DFT results

CaAuInGa (Cmc21)
functional: r2SCAN-L
calculated Eg: 0.00 eV

TiMo₃Ga₂C₂ (P3m1, #156), (112̄0) face, 4.5 Å slab
functional: DFT (LDA)
calculated Eg: 0.00 eV

W₂IrRh (P4/mmm, #123), (110) face, 7.7 Å slab
functional: hybrid DFT (HSE06)
calculated Eg: 0.00 eV

Y3Ru2Ge4 (C2/m), (010) surface, 4.3 Å film
functional: hybrid DFT (HSE06)
calculated Eg: 0.00 eV

CuHgInTe₃ (Cm, #8), (010) face, 8.9 Å slab
functional: HISS
calculated Eg: 1.76 eV

Bi₂In₃SbTe₉ (Cm, #8), nanosheet, number of layers: 1
functional: r2SCAN+D3(BJ)
calculated Eg: 0.44 eV

W₄Pt₅Cu (P4/mmm, #123)
functional: hybrid DFT (HSE06)
calculated Eg: 0.00 eV

Ru₅Rh (R32, #155), (101̄0) face, 8.1 Å slab
functional: DFT (r2SCAN)
calculated Eg: 0.00 eV

Cd₃Zn₃S₄Se₂ (C2, #5), (100) face, 18.1 Å slab
functional: r2SCAN+SOC
calculated Eg: 1.96 eV

La2Rh2Bi (P4/mbm), (100) surface, 11.5 Å film
functional: DFT (r2SCAN)
calculated Eg: 0.00 eV

TiMoSn (I4/mmm), (110) surface, 4.4 Å film
functional: hybrid DFT (HSE06)
calculated Eg: 0.00 eV

Al₃GaP₂As₂ (I4/mmm, #139)
functional: hybrid DFT (HSE06)
calculated Eg: 0.00 eV

In2S3 (R-3c), (10-10) surface, 5.7 Å film
functional: hybrid DFT (HSE06)
calculated Eg: 2.97 eV
lab value: bulk In2S3 (I41/amd): band gap = 2.1 eV

CaCoPdGe2 (I-4m2)
functional: TASK
calculated Eg: 0.00 eV

Ta4Mo (R-3m), (0001) surface, 4.7 Å film
functional: hybrid DFT (HSE06)
calculated Eg: 0.00 eV

Sr2Cu (I4/mcm), (101) surface, 10.3 Å film
functional: rev-vdW-DF2
calculated Eg: 0.00 eV

Pt₂NiSi₄ (R3̄m, #166), (101̄1) face, 9.7 Å slab
functional: hybrid DFT (HSE06)
calculated Eg: 0.00 eV

MgIn₆Sn₂ (P3̄m1, #164), (0001) face, 9.9 Å slab
functional: hybrid DFT (HSE06)
calculated Eg: 0.00 eV

LaFeGe₂ (P2₁/m, #11)
functional: DFT (r2SCAN)
calculated Eg: 0.00 eV

In₂ZrSe₃ (P2₁/m, #11), nanosheet, number of layers: 1
functional: sX-LDA
calculated Eg: 0.39 eV

ReFeP, slab model of the (010) surface, about 8 Å thick, with ruthenium in place of the outermost iron
functional: MS-PBEl
calculated Eg: 0.00 eV

YbBr2 (Pbcn), (010) surface, 8.1 Å film
functional: HSE12s
calculated Eg: 4.03 eV

NiAu₄ (I4/m, #87), (110) face, 13.4 Å slab
functional: DFT (LDA)
calculated Eg: 0.00 eV

Fe₂Sb₃ (R3̄c, #167), (101̄1) face, 7.8 Å slab
functional: AM05
calculated Eg: 0.00 eV

Sc₂ZrZn, slab model of the (110) surface, thickness t ≈ 9 Å (ordered-cell indices), Al substitution at the outermost Sc sites
functional: mTASK
calculated Eg: 0.00 eV

Nb₂Co (I4/mcm, #140), (101) face, 5.7 Å slab
functional: DFT (r2SCAN)
calculated Eg: 0.00 eV

TeO₂ (tellurium(IV) oxide) (Ima2, #46), (010) face, 13.1 Å slab
functional: MS1
calculated Eg: 2.76 eV
lab value: bulk TeO2 (amorphous): optical gap = 3.37 eV

MoSSe (Pmmn), sheet, 2 layers
functional: r2SCAN+D3(BJ)
calculated Eg: 1.22 eV
lab value: MoSSe (P3m1): optical gap = 1.78 eV (film, 1 layer, 0 K, photoluminescence of the neutral exciton)

K₂MgGeSe₄, slab model of the (100) surface, thickness t ≈ 12 Å (ordered-cell indices), S substitution at the outermost Se sites
functional: DFT-PBEsol
calculated Eg: 2.26 eV

NbAu2Zn3 (P4/mmm)
functional: HISS
calculated Eg: 0.00 eV

NbS₂H (R3m, #160), nanosheet, thickness of 4 layers
functional: r2SCAN+D3(BJ)
calculated Eg: 1.94 eV

Fe₆Ga (R3̄m, #166)
functional: hybrid DFT (HSE06)
calculated Eg: 0.00 eV